DFT results

## Hf2ZrTiSi4 (space group Pm), -4.5% strain along the [100] axis, no transverse cell relaxation
BLYP results
density of states N(E) averaged over approximately E_F ± 0.2 eV: 0.243 states/eV per atom

## Hf2CTe (space group P63/mmc)
HSE06 results
density of states N(E) averaged over approximately E_F ± 0.2 eV: 0.154 states/eV per atom

## B3Al4As6Sb (space group Imm2)
PET-MAD-S 1.6 (machine-learned potential) results
remark: without LO-TO splitting
highest Γ-point phonon frequency: 617 1/cm

## Co3Si (space group P63/mmc), under uniaxial strain of +1.5% in the [1-100] direction
r2SCAN results
a: 4.942 Å
cell parameter along the c axis: 3.897 Å
ρ_calc: 8.337 g/cm3
mean nearest-neighbour distance: 2.410 Å
shortest center-to-vertex distance in the Co coordination polyhedron: 2.410 Å
maximum distance from Co to its first-shell neighbors: 2.475 Å
experimental value: unstrained Co3Si (P63/mmc): a = 4.98, c = 4.07 Å (powder)

## YScGaN3 (space group Imm2)
r2SCAN+rVV10 results
calculated bandgap energy: 1.3 eV

## Ga2AlB2As5 (space group R3m), R3m site ordering, fraction of unlike pairs = 10%
SevenNet-0 (machine-learned potential) results
formation energy: -0.1 eV per atom

## Al2B6N5P3 (space group P3m1), under uniaxial strain of -2% in the [1-100] direction
r2SCAN results
a: 2.913 Å
cell parameter along the c axis: 19.74 Å
ρ_calc: 3.183 g/cm3
mean nearest-neighbour distance: 1.695 Å
shortest center-to-vertex distance in the B coordination polyhedron: 1.557 Å
maximum distance from B to its first-shell neighbors: 1.967 Å

## Ca2LiGa3Al4 (space group P-4m2)
HSE06 results
density of states N(E) averaged over approximately E_F ± 0.2 eV: 0.181 states/eV per atom

## F (space group R-3m), under 4 GPa pressure
HSE06+D3 results
remark: doubtful: two programs disagree under rVV10
a: 2.860 Å
cell parameter along the c axis: 10.24 Å
ρ_calc: 2.610 g/cm3
mean nearest-neighbour distance: 1.386 Å
shortest center-to-vertex distance in the F coordination polyhedron: 1.386 Å
maximum distance from F to its first-shell neighbors: 1.386 Å
experimental value: F2 (solid) at ambient pressure: density 1.9 g/cm³

## NbZrN2 (space group P-6m2)
LDA results
remark: doubtful
mean Fermi velocity ⟨v_F⟩: 4.266 10⁵ m/s

## ReMoTe4, two-dimensional structure
optB88-vdW results
E_vac − E_F: 4.5 eV

## Hf4SnS7Se3 (space group P3m1)
r2SCAN+D3(BJ) results
hole eff. mass (directional harmonic avg.): 0.337 m₀